Simulation summary

Formula  Space group  Case  Theory  Remark  Result  observed
trigonal ordered Ge0.75Si0.25  P-3m1  under biaxial strain of +1% in the (11-20) plane  GFN1-xTB (tight binding)  without LO-TO splitting  highest Γ-point phonon frequency 317 cm^-1  -
rhombohedral VLiSe2  R-3m  under an applied pressure of 2 GPa  PET-OMat-S (machine-learned potential)  -  volume 17.9 Å3/atom  -
MnFeO3  R3c  -  DFT-PBE  doubtful  DOS near E_F (about ±0.2 eV) 0.709 states/eV per atom; near-E_F spin polarization -37.08 %  -
monoclinic ordered W0.25Mo0.75S2  Cm  -  PBE+D3(BJ)  -  volume 17.3 Å3/atom  -
orthorhombic ordered In0.75Al0.25As  Pmmm  keeping the In3AlSb4 lattice  DFT-PBEsol  -  mean nearest-neighbor separation 2.937 Å; average distance from the As site to its 8 nearest neighbors 3.063 Å  -
monoclinic ordered Mg0.5Zn0.5O  C2/m  -  DFT (LDA)  -  conduction-band effective mass 0.28 m_0  -
geikielite (TiMgO3)  R-3  under biaxial strain of -1% in the (0001) plane  PET-OMAD-S (machine-learned potential)  -  volume 10.1 Å3/atom  unstrained TiMgO3 (R-3): volume = 10.25 Å³/atom (diffraction)
TaInSe2  P-6m2  -  MACE-MPA-0 (machine-learned potential)  -  volume 24.2 Å3/atom  -
monoclinic SnZnCu2La2  Pc  -  vdW-DF  -  DOS near E_F (about ±0.4 eV) 0.738 states/eV per atom  -
tetragonal Hf2PbBaO6  P4/mmm  -  DFT-PBEsol  -  incompressibility 179 GPa  -
delta′-NbN  P63/mmc  +2.4% [0001] uniaxial strain  DFT-PBEsol  without LO-TO splitting  highest Γ-point phonon frequency 636 cm^-1  -
TaW2Mo2C5  P3m1  at 1.5 GPa  PET-OMat-S (machine-learned potential)  -  volume 10.6 Å3/atom  -
Ga5P2Bi3  Imm2  -4.5% biaxial strain in the (100) plane, other dimensions held  DFT (LDA)  doubtful: the k-mesh, or the interpolation on it, may be too coarse  DOS near E_F (about ±0.2 eV) 0.061 states/eV per atom  -
2H-WSe2  P63/mmc  -  GW (G0W0@PBE)  -  theoretical band gap 1.37 eV  band gap = 1.2 eV (layer-type)
zincblende BP  F-43m  -  DFT-PBE  -  theoretical lowest direct bandgap 3.393 eV  BP (F-43m): smallest direct gap = 4.25 eV (film, photo- and electroreflectance)
cubic Ca3SiO  Pm-3m  -  DFT (r2SCAN)  -  volume 20.9 Å3/atom  Ca3SiO (Pnma): volume = 20.98 Å³/atom (diffraction)
orthorhombic ordered Ga0.25Al0.75Sb  Pmm2  under an applied pressure of 2 GPa  DFT (LDA)  -  volume 25.8 Å3/atom  -
ordered ReSe0.5S1.5  -  ultrathin sheet  RPBE  -  E_form -0.26 eV atom⁻¹  -
Fe3NiB4  Imm2  -1.2% biaxial strain in the (010) plane  DFT-PBEsol  -  length of lattice vector a 2.877 Å; b-axis length 2.949 Å; lattice parameter c 14.49 Å; ρ 7.281 g cm⁻³; mean nearest-neighbor separation 1.934 Å; min. Ni–1NN distance 2.067 Å  -
rhombohedral AlGaIn2As4  R3m  -  PBE+D3(BJ)  -  volume 25.8 Å3/atom  -
RuCo2NiSi8  Cmmm  -  DFT-PBEsol  -  maximum distance from Si to its first-shell neighbors 2.963 Å  -
B2NP  P-6m2  -  rev-vdW-DF2  -  elastic constant C44 8.94 GPa; Poisson's ratio from the Hill-averaged bulk and shear moduli 0.293  -
cubic Ga2PdLi  Fm-3m  -  DFT-PBEsol  without LO-TO splitting  highest Γ-point phonon frequency 358 cm^-1  -
inverse perovskite InTi3C  -  -  DFT (LDA)  -  DOS near E_F (about ±0.2 eV) 0.689 states/eV per atom  -
Sn2HfZrO6  P4/mmm  on the lattice of Pb2HfZrO6  HSEsol  -  theoretical band gap 2.63 eV  -
trigonal SiGe11  P3m1  +1.5% axial strain along [11-20] at fixed cross-section  DFT-PBE  -  mean nearest-neighbor separation 2.481 Å; min. Si–1NN distance 2.447 Å; maximum distance from Si to its first-shell neighbors 2.480 Å  -
wurtzite SnC  P63mc  +1.5% biaxial strain in the (0001) plane, other dimensions held  GW (G0W0@PBE)  -  theoretical lowest direct bandgap 1.053 eV  -
rock-salt GaN  Fm-3m  -  DFT-PBEsol  -  speed of sound (shear waves, polycrystal) 4.559 km s⁻¹; θ_D from the mean sound velocity 712.0 K  GaN (P63mc): transverse speed of sound = 4.44 km/s (from the single-crystal elastic constants), Debye temperature = 600 K (298 K)
NbWS3Se  P3m1  -  vdW-DF-cx  -  DOS at E_F 0.450 states/eV per atom  -
rokühnite (H4FeO2Cl2)  -  under biaxial strain of +0.5% in the (010) plane  PBEsol+U  -  net magnetic moment μ 0.44 μB/atom  unstrained H4FeO2Cl2 (C2/m): saturation moment per atom = 0.4722 μB (in a saturating field, 4 K, static-field magnetization)
orthorhombic Na3SbAs2Cl2  Fmm2  under an applied pressure of 1.5 GPa  DFT-PBEsol  -  DOS near E_F (about ±0.2 eV) 0.370 states/eV per atom  -
Hf3Si3N8  Pm  -  DFT-PBE  -  conduction-band effective mass 0.64 m_0  -